Simulation summary

At the DFT-HSE06 level, Zn3CdSn8 (Pm-3m) (remark: doubtful: differences from other cells or methods may come from unequal k-meshes, smearings or other settings; without LO-TO splitting) shows a highest phonon wavenumber at q = 0 (without LO–TO splitting) of 144 1/cm. According to DFT (LDA), BiSAt (P21/m) (remark: without LO-TO splitting) has a highest phonon wavenumber at q = 0 (without LO–TO splitting) of 246 1/cm. At the DFT-r2SCAN level, ordered Hf0.25Zr0.75O2 (No. 25) (remark: without LO-TO splitting) shows a highest phonon wavenumber at q = 0 (without LO–TO splitting) of 952 1/cm. At the PET-OMAD-S (machine-learned potential) level, CuTl3Sb2Te2 (No. 115) (remark: without LO-TO splitting) shows a highest phonon wavenumber at q = 0 (without LO–TO splitting) of 168 1/cm. At the DFT-r2SCAN level, Cd2HgS2Te (No. 44) (+1.5% biaxial strain in the (010) plane) (remark: without LO-TO splitting) shows a highest phonon wavenumber at q = 0 (without LO–TO splitting) of 264 1/cm. At the HISS level, CdB2ZrS3O3 (No. 1) (remark: without LO-TO splitting) shows a highest phonon wavenumber at q = 0 (without LO–TO splitting) of 1331 1/cm. According to DFT-r2SCAN, Tl4As3Bi (No. 215) (remark: without LO-TO splitting) has a highest phonon wavenumber at q = 0 (without LO–TO splitting) of 170 1/cm. According to DFT-r2SCAN, tetragonal zircon BiVO4 (+1.6% uniaxial strain along [100]) (remark: without LO-TO splitting) has a highest phonon wavenumber at q = 0 (without LO–TO splitting) of 871 1/cm. Experimentally, unstrained BiVO4 (I41/amd) has a highest zone-centre phonon of 858 cm⁻¹ (Raman). According to PET-OMat-S+D3(BJ) (machine-learned potential), La2H2ClI3 (No. 156) (on the lattice of Y2H2ClI3) (remark: without LO-TO splitting) has a highest phonon wavenumber at q = 0 (without LO–TO splitting) of 1189 1/cm. According to DFT-PBEsol, HgO2 (No. 205) (remark: without LO-TO splitting) has a highest phonon wavenumber at q = 0 (without LO–TO splitting) of 789 1/cm. According to MACE-MPA-0 (machine-learned potential), LaGeTaO6 (No. 163) (remark: without LO-TO splitting) has a highest phonon wavenumber at q = 0 (without LO–TO splitting) of 728 1/cm. According to DFT-PBEsol, Nb2W2C3 (No. 44) (remark: without LO-TO splitting) has a highest phonon wavenumber at q = 0 (without LO–TO splitting) of 734 1/cm. At the BEEF-vdW level, NiCr (Pmma) (remark: without LO-TO splitting) shows a highest phonon wavenumber at q = 0 (without LO–TO splitting) of 284 1/cm. According to DFT-r2SCAN, Gd2S3-type Sc2O3 (remark: without LO-TO splitting) has a highest phonon wavenumber at q = 0 (without LO–TO splitting) of 682 1/cm. In experiments on Sc2O3 (Ia-3), the highest zone-centre phonon is 669 cm⁻¹ (powder, Raman). According to DFT-PBEsol, Mn3Mo (No. 71) (-0.8% biaxial strain in the (001) plane) (remark: without LO-TO splitting) has a highest phonon wavenumber at q = 0 (without LO–TO splitting) of 298 1/cm. According to N12, ordered Hg0.25Zn0.75Se0.5Te0.5 (No. 156) (remark: without LO-TO splitting) has a highest phonon wavenumber at q = 0 (without LO–TO splitting) of 217 1/cm. According to DFT-PBEsol, Ti4InSiN2 (P-6m2) (remark: without LO-TO splitting) has a highest phonon wavenumber at q = 0 (without LO–TO splitting) of 602 1/cm. At the DFT-r2SCAN level, ordered Sn0.25Si0.75O2 (No. 12) (remark: without LO-TO splitting) shows a highest phonon wavenumber at q = 0 (without LO–TO splitting) of 901 1/cm. At the DFT-HSE06 level, LiCu3SSe (No. 156) (remark: without LO-TO splitting) shows a highest phonon wavenumber at q = 0 (without LO–TO splitting) of 411 1/cm. According to LDA+SOC, Rh (No. 194) (remark: without LO-TO splitting) has a highest phonon wavenumber at q = 0 (without LO–TO splitting) of 260 1/cm. At the DFT-PBEsol level, In2Ga4PAs5 (No. 25) (-3.6% uniaxial strain along [001], other dimensions held) (remark: without LO-TO splitting) shows a highest phonon wavenumber at q = 0 (without LO–TO splitting) of 373 1/cm. At the PET-OMat-S (machine-learned potential) level, Mn2Co3Ga (No. 65) (remark: without LO-TO splitting) shows a highest phonon wavenumber at q = 0 (without LO–TO splitting) of 280 1/cm. According to vdW-DF2, TiPtPd2 (No. 123) (on the lattice of HfPtPd2) (remark: without LO-TO splitting) has a highest phonon wavenumber at q = 0 (without LO–TO splitting) of 158 1/cm. According to DFT-r2SCAN, CsRb2AsF6 (No. 146) (on the lattice of CsRb2SbF6) (remark: without LO-TO splitting) has a highest phonon wavenumber at q = 0 (without LO–TO splitting) of 500 1/cm. At the DFT-PBEsol level, Ge3C (No. 166) (+2.4% biaxial strain in the (0001) plane) (remark: without LO-TO splitting) shows a highest phonon wavenumber at q = 0 (without LO–TO splitting) of 623 1/cm. At the DFT-r2SCAN level, InAlN2 (P3m1) (-0.8% uniaxial strain along [1-100]) (remark: without LO-TO splitting) shows a highest phonon wavenumber at q = 0 (without LO–TO splitting) of 729 1/cm. According to PET-OMat-S+D3(BJ) (machine-learned potential), Sc2O2S (No. 164) (remark: without LO-TO splitting) has a highest phonon wavenumber at q = 0 (without LO–TO splitting) of 499 1/cm. According to AM05, Sr2Ag (No. 58) (at 4 GPa) (remark: without LO-TO splitting) has a highest phonon wavenumber at q = 0 (without LO–TO splitting) of 169 1/cm. At the DFT-r2SCAN level, gamma-TiCu (No. 129) (+3% biaxial strain in the (110) plane, other dimensions held) (remark: without LO-TO splitting) shows a highest phonon wavenumber at q = 0 (without LO–TO splitting) of 286 1/cm. At the DFT-PBEsol level, RuPtO4 (No. 65) (at 4 GPa) (remark: without LO-TO splitting) shows a highest phonon wavenumber at q = 0 (without LO–TO splitting) of 746 1/cm. According to DFT-r2SCAN, InAl3P3Bi (No. 156) (at 4.5 GPa) (remark: without LO-TO splitting) has a highest phonon wavenumber at q = 0 (without LO–TO splitting) of 464 1/cm. At the optB88-vdW level, Ti2S (No. 194) (on the lattice of Ti2Se) (remark: without LO-TO splitting) shows a highest phonon wavenumber at q = 0 (without LO–TO splitting) of 276 1/cm.